Calculated properties

Crystal  Symmetry  Case  experimental value  Functional  K_0 [GPa]
trigonal tungsten molybdenum oxide (WMoO4)  P-3m1  -  -  PBE+D3(BJ)  106
monoclinic H4MgZnO4  C2/m  -  -  r²SCAN+D3(BJ)  64
cubic Y-Ag compound YAg  Pm-3m  -  bulk modulus 70.1 GPa (single crystal, from measured single-crystal elastic constants)  PBE  67
monoclinic zinc aluminum indium selenide (Zn2Al3InSe8)  C2  -  -  PET-MAD-S 1.6 (machine-learned potential)  42
trigonal TiSSe  P3m1  keeping the HfSSe lattice  -  PBE+D3(BJ)  14
TiNbRu4PtAl3  Amm2  -  -  PET-OMat-S (machine-learned potential)  203
tetragonal Pb2GaSbO6  P4/mmm  -  -  PBE  144
trigonal indium gallium aluminum arsenide (In2GaAl3As6)  P3m1  -  -  r2SCAN  68
TaNbMoC3  Imm2  -  -  PET-OMat-S (machine-learned potential)  301
rhombohedral Be2Zn3S3Se2  R3m  -  -  MACE-MPA-0+D3(BJ) (machine-learned potential)  79
tetragonal hafnium tungsten carbide (HfWC2)  P4/mmm  keeping the HfTaC2 lattice  -  PET-MAD-S 1.6 (machine-learned potential)  228
monoclinic VNbAs2Cl2  P2/m  -  -  PET-OMat-S (machine-learned potential)  42
Cs2Ge2Cl3Br3  Cm  -  -  PET-OMAD-S (machine-learned potential)  14
orthorhombic Pt-Cu-Al compound PtCu2Al  Cmmm  -  -  SevenNet-l3i5 (machine-learned potential)  152
rhombohedral Li-Au-Pb-Sn compound Li4Au2PbSn  R3m  -  -  MACE-MPA-0 (machine-learned potential)  51
orthorhombic magnesium zinc fluoride (MgZnF4)  Cmmm  -  -  SevenNet-l3i5 (machine-learned potential)  94
Ta2NbCN2  Pm  -  -  MACE-MPA-0 (machine-learned potential)  271
layered hexagonal aluminium nitride  P63/mmc  -  AlN (P63mc): bulk modulus 211 GPa  PBE  200
zinc-blende InP  F-43m  -  bulk modulus 72.5 GPa  PET-OMAD-S (machine-learned potential)  63
tetragonal cesium rubidium chloride (CsRbCl2)  P4/mmm  -  -  SevenNet-l3i5+D3(BJ) (machine-learned potential)  18
Ir4GeSi3  R3  -  -  MACE-MPA-0 (machine-learned potential)  272
rock-salt cadmium monosulfide  -  -  CdS (hexagonal, P63mc): bulk modulus 61.4 GPa (single crystal, 293 K, Reuss value from single-crystal elastic constants)  PBE  73
rock-salt yttrium monoantimonide  -  -  bulk modulus 58 GPa (synchrotron powder X-ray diffraction under pressure)  LDA  72
cubic Sb (elemental antimony)  Pm-3m  -  Sb (trigonal, R-3m): bulk modulus 42 GPa  LDA  65